Calculated properties

[GGA-PBEsol] Na2Zn2O3 (P21/c), -3.6% equibiaxial strain in (100): V/N = 12.3 Å³ per atom; vs observed: unstrained Na2Zn2O3 (P21/c): volume = 12.91 Å³/atom (diffraction)
[GGA-PBEsol] KY2CuS4 (Cmcm), -1% equibiaxial strain in (001): V/N = 21.6 Å³ per atom; vs observed: unstrained KY2CuS4 (Cmcm): volume = 22.50 Å³/atom (diffraction)
[HSE] Cs2CuAsI6 (Fm-3m): computed bandgap energy = 0.59 eV
[GGA-PBE] Nb2ZrC3 (P-3m1): crystal density = 7.370 g/cm3, mean NN distance = 2.262 Å, lattice parameter along the a axis = 3.217 Å, lattice constant c = 7.869 Å, mean Nb-site bond distance (CN = 6) = 2.253 Å
[revPBE] Na4CdTl3 (P-4m2): V/N = 28.6 Å³ per atom
[DFT-LDA] GaScBN3 (P3m1): reciprocal of the direction-averaged inverse hole effective mass = 0.708 m_e
[GGA-PBEsol] Cu3Co (P4/mmm): density of states within about 0.2 eV of the Fermi energy = 0.841 states/eV per atom, ⟨vF⟩ = 3.047 10⁵ m/s, spin polarisation of the electronic states near the Fermi level = -60.67 %, maximum spin magnetic moment on a single atom = 1.350 Bohr magnetons
[GGA-PBEsol] LiHgC12 (P6/mmm) (remark: doubtful: it relaxed to a cell whose proportions differ from the given one's by over 8%): density of states within about 0.4 eV of the Fermi energy = 0.128 states/eV per atom
[GGA-PBE] LiAg2Ge (Fm-3m): softest optical mode frequency at q = 0 (negative if unstable) = 88.27 cm^-1
[GGA-PBEsol] Hg2AsI (P3m1): V/N = 28.9 Å³ per atom
[r²SCAN] C3Si5 (Cmm2): V/N = 12.3 Å³ per atom
[SevenNet-0 (machine-learned potential)] Nd2FeO4 (I4/mmm): Voigt–Reuss–Hill shear modulus = 51.92 GPa, aggregate Young's modulus Y (VRH) = 138.6 GPa, second-order elastic constant C11 = 249.1 GPa, second-order elastic constant C12 = 158.1 GPa, second-order elastic constant C13 = 72.21 GPa, second-order elastic constant C33 = 193.9 GPa
[GGA-PBE] RuNiAl2 (P4/mmm), at 6 GPa: lattice parameter along the a axis = 2.970 Å, lattice constant c = 5.672 Å, crystal density = 7.093 g/cm3, mean NN distance = 2.532 Å
[GGA-PBEsol] lutetium pyrosilicate (Fd-3m), uniaxial [110] strain of -0.5% (remark: doubtful): me* = 1.13 m_e
[GGA-PBE] hafnium orthosilicate (Cmmm), sheared by +4.5% between the [010] and [100] axes: reciprocal of the direction-averaged inverse hole effective mass = 1.963 m_e, strain energy Es = 4.681 meV per atom, shearing stress = 3.222 GPa
[PW91] TiTaNbMo3 (Cmm2): density of states within about 0.2 eV of the Fermi energy = 0.967 states/eV per atom